We ran HSEsol on the (11-20) surface of SnSi3C4 (R3m) (8.1 Å film) (remark: doubtful: the step to a band edge, which was taken from another method's bands, may not hold here) and found that its ionization energy is 5.49 eV.

We ran PBE on the (11-20) facet of ScAlO₃ (scandium aluminate) (R3c) (5.1 Å film) and found that its ionization energy is 6.39 eV.

When the (11-20) surface of NaAuTe (P63/mmc) (4.7 Å film) is calculated with HSEsol, the ionization energy is 4.11 eV.

We ran WC on the (11-20) facet of InGaN₂ (P3m1) (10.1 Å film) and found that its ionization energy is 5.36 eV.

When the (100) facet of α-cristobalite silicon dioxide (5.1 Å film) is calculated with PBE+D3, the ionization energy is 8.55 eV. Experimentally, SiO2 (amorphous) has an ionisation energy of 9.4 eV.

When the (110) surface of GaAlN2 (P4/mmm) (8.3 Å film) is calculated with HSE06@PBE, the ionization energy is 5.10 eV.

When a sheet of GeTe is calculated with PBEsol, the ionization energy is 4.32 eV.

We ran r2SCAN on a sheet of CuI (copper iodide) (P3m1) (3 layers) and found that its ionization energy is 4.94 eV. In experiments on CuI (F-43m), the ionisation energy is 5.2 eV.

We ran r2SCAN on the (100) surface of HfO2 (Pca21) (10.4 Å film) and found that its ionization energy is 7.49 eV.

When a sheet of SnGeS₄ is calculated with HSE06@PBE, the ionization energy is 6.55 eV.

We ran PBE on the (110) surface of chalcopyrite AgGaS2 (I-42d) (8.2 Å film) and found that its ionization energy is 5.96 eV.

We ran PBEsol on a sheet of 2H-tungsten disulphide (3 layers) and found that its ionization energy is 5.27 eV. Measurements on WS2 (R3m) find an ionisation energy of 5.74 eV (film, 1 layer).